DFT results

Within GW (G0W0@PBEsol), NbFeSb (F-43m) (+1.5% uniaxial strain along [001]) is found to have a calculated band gap E_g of 0.33 eV. Experiment gives unstrained NbFeSb (F-43m) a band gap of 0.41 eV (room-temperature FTIR reflectance). Within GFN1-xTB (tight binding), In₄P₃Sb (Amm2, No. 38) is found to have a V/N of 28.2 Å^3/atom. Within DFT-r2SCAN, wolframite-type scandium tantalate (-1.5% uniaxial strain parallel to [001]) is found to have an elastic strain energy of 1.981 meV per atom and a σ_uniaxial (tensile > 0) of -3.447 GPa. TaNbP4 (Cm) (+3.6% uniaxial strain along [100]) was studied in DFT-PBEsol, where its elastic strain energy equals 20.66 meV per atom and its σ_uniaxial (tensile > 0) equals 11.53 GPa. cubic diamond (carbon) ((001) biaxial strain, ε_∥ = +2%, ε_⊥ = 0) was studied in DFT-PBEsol, where its lowest zone-center optical phonon frequency (negative if imaginary) equals 1250 cm-1. NbPt₂S₂Te₄ (P3m1, No. 156) was studied in DFT-PBEsol, where its N(E) within ~0.2 eV of E_F equals 0.567 states/eV per atom. β-cristobalite silicon dioxide (I-42d, No. 122) ((001) biaxial strain, ε_∥ = +1.5%, ε_⊥ = 0) was studied in HSE06@PBE, where its calculated band gap E_g equals 7.43 eV. In experiments on unstrained SiO2 (α-quartz, P3121), the band gap is 8.9 eV. Within rigid-ion Morse (force field), SnSiO₄ (Cmmm, No. 65) (+0.5% uniaxial strain parallel to [001]) is found to have a V/N of 10.1 Å^3/atom.